Calculated properties

r2SCAN run on WMoIrCu (Pmm2) finished: average volume per atom = 14.4 A^3/atom
r2SCAN run on ordered In0.5Ga0.5As (P3m1, no. 156), +0.8% biaxial strain in the (10-10) plane finished: average volume per atom = 25.9 A^3/atom
rev-vdW-DF2 run on W2CrTe4Se2 (P3m1, no. 156) finished: average volume per atom = 24.5 A^3/atom
r2SCAN+rVV10 run on HfSnPt2S8 (P2/m, no. 10) finished: average volume per atom = 20.9 A^3/atom
rVV10 run on ordered Hf0.8Ti0.2S0.2Se1.8 (P3m1, no. 156) finished: average volume per atom = 24.8 A^3/atom
EAM (force field) run on AgAl4 (R-3m, no. 166), -3.6% uniaxial strain along [1-100] finished: average volume per atom = 16.5 A^3/atom
rev-vdW-DF2 run on WSn2PtTe8 (P3m1, no. 156) finished: average volume per atom = 28.4 A^3/atom
PBEsol run on PtIr3Ge2 (P-6m2, no. 187) finished: average volume per atom = 14.4 A^3/atom
r2SCAN run on Y3Ga2PbGe (Cm, no. 8) finished: average volume per atom = 23.9 A^3/atom
rev-vdW-DF2 run on TaW2SnS8 (P3m1, no. 156), +2% uniaxial strain along [11-20] finished: average volume per atom = 19.5 A^3/atom
r2SCAN+rVV10 run on GeBi2Te4 (R-3m, no. 166), -1.2% uniaxial strain along [11-20] finished: average volume per atom = 32.4 A^3/atom [expt.: unstrained GeBi2Te4 (R-3m): volume 29.61 Å³/atom (diffraction)]
optPBE-vdW run on Ag2HgGeS4 (I-42m) finished: average volume per atom = 24.2 A^3/atom
r2SCAN run on V3CuN (Pm-3m, no. 221) finished: average volume per atom = 11.6 A^3/atom
r2SCAN run on VAg2 (Immm, no. 71) (remark: not the ground state; doubtful) finished: average volume per atom = 15.7 A^3/atom
PBEsol run on VMnIrRh (Pmmm) (remark: doubtful) finished: average volume per atom = 12.9 A^3/atom
r2SCAN run on β-WO3 (Pbcn, no. 60), -3% biaxial strain in the (001) plane finished: average volume per atom = 13.1 A^3/atom [expt.: unstrained WO3 (P21/c): volume 13.24 Å³/atom (diffraction)]